With r2SCAN+rVV10, we obtain for Sc6In2CN (P4/mmm) a density of states within about 0.2 eV of the Fermi level of 0.366 states/eV per atom.
With r2SCAN, we obtain for La4AlSiNO8 (P21/c) a mean electron mass of 0.70 electron masses.
With SevenNet-0+D3(BJ) (machine-learned potential), we obtain for C4H2N2O4 (P21/c) (at 4.5 GPa) (remark: without LO-TO splitting) a top optical phonon of 2991 cm⁻¹.
Calculations on VSn2S4Se2 (C2/m) with r2SCAN+rVV10 (remark: doubtful: it includes the strain energy of another functional's geometry) yield an energy of formation of -0.59 eV per atom.
Calculations on Ta3SiC (Cmcm) with PBEsol yield an energy of formation of -0.68 eV per atom.
With PBEsol+DMFT, we obtain for Mg2ScCrO6 (C2/m) (on the lattice of Mg2ScMoO6) a largest lasting moment of a d shell in the paramagnet of 1.087 μB, a largest instantaneous moment of a d shell of 1.883 μB and a mass enhancement of the quasiparticles of 2.760.
With PET-OMAD-S (machine-learned potential), we obtain for Pt5Pd2Zn (I4/mmm) (-2.4% biaxial strain in the (100) plane) a volume of 14.4 Å³ per atom.
With HSE06, we obtain for HfZn3Ga3 (R-3m) (-1.5% biaxial strain in the (0001) plane) a volume of 17.8 Å³ per atom.
Calculations on Rb2AgTlF6 (C2/m) (+2% uniaxial strain along [100]) with HSE06 yield a lattice constant a of 11.32 Å, a lattice constant b of 6.338 Å, a lattice constant c of 6.518 Å, a density of 5.261 g/cm³, a mean distance to the nearest neighbour of 2.330 Å and a shortest distance from F to its first shell of neighbours of 2.170 Å.
With rev-vdW-DF2, we obtain for AuZnI3 (C2/m) (remark: doubtful: the cell's symmetry or starting geometry may have kept it from a lower structure) a volume of 34.9 Å³ per atom.
With SCAN, we obtain for MgAuBi (P63/mmc) a density of states within about 0.2 eV of the Fermi level of 0.420 states/eV per atom.
With PBEsol, we obtain for NbCoSi (F-43m) (on the lattice of MoCoSi) a largest spin moment on one atom of 0.000 μB.
Experimentally, LiVO3 (C2/c) has a band gap of 3.1 eV (powder, 295 K, diffuse reflectance). Calculations on lithium metavanadate (R-3) with SCAN yield a calculated band gap of 2.83 eV.
Calculations on HfMn2Zn3 (P4/mmm) (on the lattice of HfTi2Zn3) with PBEsol yield a net moment of 1.09 μB per atom.
Calculations on Sr2Mo2CP2 (C2/m) (+2% biaxial strain in the (100) plane, other dimensions held) with MACE-MPA-0 (machine-learned potential) yield an energy relative to the unstrained cell of 7.303 meV/atom and a mean in-plane stress, positive in tension of 2.693 GPa.
With PBEsol, we obtain for ZnN2 (C2/m) an energy of formation of 0.29 eV per atom.
Calculations on Ga4In3N7 (R3m) with r2SCAN yield a mean electron mass of 0.24 electron masses.
Calculations on ZrW3 (Immm) with PET-OMAD-S (machine-learned potential) yield an energy of formation of 0.09 eV per atom.
With r2SCAN+rVV10, we obtain for PbGeBr4 (C2/m) an energy of formation of -0.98 eV per atom.
With r2SCAN, we obtain for CrRh (Pmma) a volume of 12.6 Å³ per atom.
With PET-MAD-S 1.6 (machine-learned potential), we obtain for Pd3TiTeSe7 (Cm) (remark: doubtful: it includes the strain energy of another functional's geometry) an energy of formation of -0.49 eV per atom.
Calculations on ordered Ga0.5Al0.5N (Cm) (-0.75% biaxial strain in the (100) plane) with MACE-MPA-0 (machine-learned potential) yield a volume of 11.1 Å³ per atom.
With r2SCAN, we obtain for CrMn2Al5 (I4/mmm) a density of states within about 0.2 eV of the Fermi level of 0.481 states/eV per atom, a spin polarisation near the Fermi level of -20.10 % and a largest spin moment on one atom of 3.107 μB.
With PBEsol, we obtain for NiGaF6 (R-3) (no spin) a lattice constant a of 4.882 Å, a lattice constant c of 13.09 Å, a density of 4.470 g/cm³ and a mean distance to the nearest neighbour of 1.874 Å.